formula, symmetry, case, functional, remark, result, measured
Zr3GeO8, Cmmm, -, PBEsol, -, calculated widest gap in the density of states around E_F 2.313 eV; calculated energy gap between occupied and unoccupied states 2.313 eV, -
Au2Bi, Fd-3m, "neutral Au vacancy, 24-atom cell", PBEsol, doubtful, density of electronic states g(E) within roughly 0.4 eV on either side of the Fermi level 0.267 states/eV per atom, -
orthorhombic PdNiGaAs (100) surface, Pmn21, 7.0 Å slab, r2SCAN, -, avg. NN distance r_NN 2.361 Å; height difference between the highest and lowest nuclei in the film 5.457 Å; minimum interatomic distance 2.261 Å, -
monoclinic ordered Co2Si0.5Ge0.5 (010) surface, P21/m, 3.7 Å slab, PBEsol, -, density of electronic states g(E) within roughly 0.2 eV on either side of the Fermi level 1.322 states/eV per atom; near-E_F spin polarization -50.91 %; maximum spin magnetic moment on a single atom 1.369 Bohr magnetons, -
trigonal CaZn2AsSb, P3m1, "neutral zinc vacancy (4-fold site), 30-atom supercell, elemental reference states", r2SCAN, doubtful: it includes the strain energy of another functional's geometry, formation energy E_f 1.10 eV, -
wurtzite AlAs, P63mc, "(11-20) surface, 8.0 Å film", HSE06@PBE, -, calculated lowest direct bandgap 2.349 eV, "bulk AlAs (zincblende, F-43m): smallest direct gap = 3.03 eV (300 K, excitonic gap, high impurity content, photoluminescence)"
CdSnSb2, P3m1, -, PET-OMat-S (machine-learned potential), -, minimum optical phonon frequency ω_min at the Γ point (imaginary modes negative) 24.65 cm⁻¹, -
orthorhombic ordered Si0.5Ge0.5 (010) surface, Imm2, 19.4 Å layer with hydrogen surface passivation, HSE06, -, calculated lowest direct bandgap 1.171 eV, -
tetragonal CrS2 (110) surface, I-42d, 5.4 Å slab, PBE, -, ionization potential (IP) 5.75 eV, -
orthorhombic In2GaP2As, Imm2, -, PET-OMAD-S+D3(BJ) (machine-learned potential), -, E_f -0.19 eV/atom, -
tetragonal CoAgAl2 (110) surface, P4/mmm, 8.1 Å slab, LDA, -, density of electronic states g(E) within roughly 0.2 eV on either side of the Fermi level 0.501 states/eV per atom; maximum spin magnetic moment on a single atom 0.000 Bohr magnetons, -
monoclinic NbMnGe4, C2/m, -, PBE, -, average volume per atom 15.5 Å3/atom, -
BAs, -, two-dimensional crystal, PBE+D3, -, conduction band minimum below the vacuum level 4.13 eV, -
6H-CdI2, P3m1, "two-dimensional crystal, 2 layers thick", PBE+D3(BJ), -, conduction band minimum below the vacuum level 3.93 eV, -
theta-Al2O3 (001) surface, -, 10.9 Å slab, rigid-ion Morse (force field), -, surface energy 2.45 J/m², Al2O3 (phase not stated): mean surface energy = 0.905 J/m² (face)
Zr3TaC4, Pm-3m, -, LDA, doubtful: it includes the strain energy of another functional's geometry, mixing enthalpy with respect to Fm-3m TaC and Fm-3m ZrC -14.39 meV per atom, -
trigonal Cd2HgSeTe2 (11-20) surface, P3m1, 4.5 Å slab, r2SCAN, doubtful: it includes the strain energy of another functional's geometry, surface energy 0.19 J/m², -
hexagonal FePd (10-10) surface, P63/mmc, 4.6 Å slab, PBEsol, -, net spin moment 1.68 μB/atom, -
monoclinic CoPt3Si4, Pm, "neutral silicon self-interstitial, 32-atom supercell, elemental reference states", r2SCAN+rVV10, doubtful: it includes the strain energy of another functional's geometry, formation energy E_f 2.86 eV, -
Si4Ge3Sn, P3m1, -, PBEsol, -, lattice parameter a 3.993 Å; cell length c 13.18 Å, -
FeVO4-II, -, -, r2SCAN, not the ground state, maximum spin magnetic moment on a single atom 4.127 Bohr magnetons, "FeVO4 (P-1): ordered moment = 4.51 μB (for Fe, the largest of three sites, along the ellipse's major axis, at 2 K, by neutron diffraction)"
monoclinic SnGeSi4, Cm, -, LDA, doubtful: it includes the strain energy of another functional's geometry, E_f 0.17 eV/atom, -
monoclinic ScTaO4, C2/m, -, MACE-MPA-0 (machine-learned potential), -, average volume per atom 14.0 Å3/atom, -
trigonal Ga5AlP6, P3m1, -, PBE, -, lattice parameter a 3.881 Å; cell length c 19.18 Å, -